CuNi (#166), constrained to the IrCu lattice by DFT (PBE) → average electron speed at the Fermi level 2.885 10⁵ m/s, maximum local spin moment 0.324 μ_B
CuPtZr₂ (#123) by DFT (PBE) (remark: doubtful) → average electron speed at the Fermi level 3.104 10⁵ m/s
PbEuS₂ (#166), constrained to the YbPbS₂ lattice by DFT (PBEsol) → average electron speed at the Fermi level 1.455 10⁵ m/s, maximum local spin moment 6.556 μ_B
D022 ZrAl3 (I4/mmm), on the lattice of ZrGa3 by SCAN (remark: doubtful) → average electron speed at the Fermi level 6.811 10⁵ m/s
NaCl-type tin antimonide by LAK → average electron speed at the Fermi level 13.52 10⁵ m/s, modulus of rigidity (Hill average) 27.25 GPa, Young's modulus (Voigt–Reuss–Hill average) 67.84 GPa, second-order elastic constant C11 99.81 GPa, second-order elastic constant C12 16.55 GPa, second-order elastic constant C44 20.39 GPa
δ-tantalum nitride by DFT (PBE) → average electron speed at the Fermi level 10.29 10⁵ m/s
B1 cerium monosulfide, constrained to the LaS lattice by revPBE → average electron speed at the Fermi level 1.025 10⁵ m/s, maximum local spin moment 0.865 μ_B; vs experiment: unstrained CeS (Fm-3m): ordered moment = 0.57 μB (for Ce, at a low temperature)
4H-Au (P63/mmc) by DFT (r2SCAN) (remark: doubtful) → average electron speed at the Fermi level 13.97 10⁵ m/s
Ba₂SbI (#123), ε_biax = +2.4% in the (001) plane, all other strains zero by LDA+SOC → average electron speed at the Fermi level 2.396 10⁵ m/s
AlCd (#221) by DFT (LDA) (remark: doubtful) → average electron speed at the Fermi level 15.55 10⁵ m/s, energy relative to the Fd3̄m phase 29.25 meV atom⁻¹
AuBiSe2 (P3m1), on the lattice of AuBiS2 by PBE+D3(BJ) (remark: doubtful) → average electron speed at the Fermi level 3.450 10⁵ m/s
NiPdCoFe (#47) by DFT (PBE) → average electron speed at the Fermi level 3.425 10⁵ m/s, spin polarisation near the Fermi level -59.95 %, maximum local spin moment 2.924 μ_B
La3Sc (Imm2) by DFT (PBEsol) → average electron speed at the Fermi level 2.159 10⁵ m/s
face-centered cubic silver by DFT (r2SCAN) → average electron speed at the Fermi level 14.69 10⁵ m/s, modulus of rigidity (Hill average) 30.03 GPa, Young's modulus (Voigt–Reuss–Hill average) 82.18 GPa, second-order elastic constant C11 125.1 GPa, second-order elastic constant C12 93.24 GPa, second-order elastic constant C44 45.89 GPa; vs experiment: shear modulus = 30 GPa (bulk), Young's modulus = 75 GPa (fcc), C11 = 124 GPa (single crystal, 300 K), C12 = 89.7 GPa (fcc, single crystal, 298 K), C44 = 46.1 GPa (fcc, 298 K)
InAg (#156), uniaxial [0001] strain of +1.6%, laterally clamped by revPBE → average electron speed at the Fermi level 9.266 10⁵ m/s
L12 Ni₃Cu by revPBE → average electron speed at the Fermi level 2.701 10⁵ m/s, maximum local spin moment 0.553 μ_B
NiPtGeSi (#99) by PW91 → average electron speed at the Fermi level 6.420 10⁵ m/s
BiPb (#123) by optB88-vdW (remark: doubtful) → average electron speed at the Fermi level 10.91 10⁵ m/s
L12 FePd₃ by BLYP (remark: doubtful) → average electron speed at the Fermi level 2.701 10⁵ m/s
CrB-type calcium monosilicide, pressure: 6 GPa by DFT (PBEsol) (remark: doubtful) → average electron speed at the Fermi level 3.401 10⁵ m/s
GaTlSb₂ (#123), constrained to the TlGaBi₂ lattice by DFT (PBEsol) (remark: doubtful) → average electron speed at the Fermi level 8.333 10⁵ m/s
Ag2AuSn (P3m1), +0.5% biaxial strain in the (0001) plane by r2SCAN+D3(BJ) → average electron speed at the Fermi level 11.14 10⁵ m/s
AlCuNb₂ (#47) by BLYP (remark: doubtful) → average electron speed at the Fermi level 3.444 10⁵ m/s
palladium ditelluride (#164), pressure: 1 GPa by DFT (PBE) (remark: doubtful) → average electron speed at the Fermi level 5.916 10⁵ m/s, H − H_pyrite -49.31 meV atom⁻¹